Simulation summary

Q: What does rev-vdW-DF2 give for GaIBr4Cl4 [#5]?
A: The V/N is 32.1 A^3/atom.

Task: estimate the r²SCAN+rVV10 result for RbBrO3 [#160].
Answer: ΔH_f -0.73 eV per atom
In experiments on it, the formation enthalpy is -367.3 kJ/mol (298.15 K, National Bureau of Standards evaluation of thermochemical measurements).

Task: estimate the HSE06 hybrid DFT result for Rb2ZrV2O8 [#147].
Answer: computed band gap 4.93 eV

Q: What does anisotropic Eliashberg theory in PBEsol give for Li2AuSn [#216]?
A: The critical temperature within the anisotropic Migdal–Eliashberg formalism is 0.2 K.

Q: What does r2SCAN meta-GGA give for NaPF6 [R-3]?
A: The high-frequency dielectric constant ε_∞ is 1.61.

Q: What does DFT-LDA give for Zn3WN4 [#121]?
A: The V/N is 11.6 A^3/atom.

Q: What does DFT-LDA give for LaTiNbO6 [#33]?
A: The computed band gap is 2.94 eV.

Q: What does r²SCAN+rVV10 give for Na3Y4Ir2I6 [Pm]?
A: The ΔH_f is -1.24 eV per atom.

Task: estimate the r²SCAN+rVV10 result for Ba2CaBr3Cl3 [#189].
Answer: net magnetic moment μ 0.00 μB per atom

Task: estimate the r²SCAN+rVV10 result for Zr2SnN [#194].
Answer: computed band gap 0.00 eV

Task: estimate the r2SCAN meta-GGA result for SrBr2 [#164].
Answer: V/N 38.9 A^3/atom
Experiment gives SrBr2 (P4/n) a volume of 32.22 Å³/atom (diffraction).

Q: What does r2SCAN meta-GGA give for SrAcAlSnO6 [#146]?
A: The electron effective mass is 0.39 m_0.

Q: What does AMSET in r²SCAN with spin-orbit coupling give for LiGaO2 [#122] (temperature: 300, carriers: electrons, doping: 19)?
A: The n-type carrier mobility at 300 K computed with AMSET is 151 cm²/(V s), the AMSET thermopower at n = 10¹⁹ cm⁻³ and T = 300 K is -168 μV/K and the peak n-type thermoelectric power factor S²σ at 300 K from AMSET is 3.6 μW/(cm K²).

Q: What does r²SCAN+D4 give for Li3YBi2Se2S4 [#164]?
A: The computed Kane energy at the minimum direct band gap is 0.66 eV and the computed absorption onset offset E_onset − E_g is 0.47 eV.

Q: What does r2SCAN meta-GGA give for CaNbO2N [I4cm]?
A: The net magnetic moment μ is 0.00 μB per atom.

Task: estimate the r2SCAN meta-GGA result for VSiN3 [Cc].
Answer: V/N 13.5 A^3/atom

Q: What does HSE06 hybrid DFT give for CdZnGe2O6 [#148]?
A: The V/N is 10.6 A^3/atom.

Task: estimate the r2SCAN meta-GGA result for CsF3 [#205].
Answer: computed Kane energy at the minimum direct band gap 0.00 eV

Q: What does rev-vdW-DF2 give for CsSb4O6Cl [#191]?
A: The V/N is 23.3 A^3/atom.

Task: estimate the r²SCAN+rVV10 result for Ga4Te7Cl2 [P2/m].
Answer: maximum eigenvalue of the hole effective-mass tensor 6.26 m_0, VB1–VB2 splitting at the VBM 0.48 eV, minimum energy separation to the next conduction band for states near the CBM 0.15 eV, smallest separation ΔE_min to the next band for near-edge hole states 0.27 eV, magnitude of the exchange splitting of the conduction band edge 0.00 eV and magnitude of the exchange splitting of the valence band edge 0.00 eV

Q: What does r2SCAN meta-GGA give for wurtz-stannite Li2CdSiS4?
A: The static relative permittivity is 7.3.

Task: estimate the r2SCAN meta-GGA result for YbRh6P4 [#187] (remark: the magnetic order is undecided).
Answer: largest atomic magnetic moment 0.28 Bohr magnetons, J_s 0.02 T, absolute spin polarisation at the Fermi level 34 % and energy advantage of parallel spin alignment over the best alternative arrangement 2 meV per magnetic atom

Q: What does phonons alone in r²SCAN, at 300 K give for KAu2 [Fd-3m]?
A: The electronic mean free path ℓ at T = 300 K calculated with r²SCAN is 8.0 nm.

Q: What does DD-r²SCANH with spin-orbit coupling give for Hg3(BO3)2 [#167]?
A: The DD-r2SCANH minimum direct gap minus fundamental gap is 0.14 eV.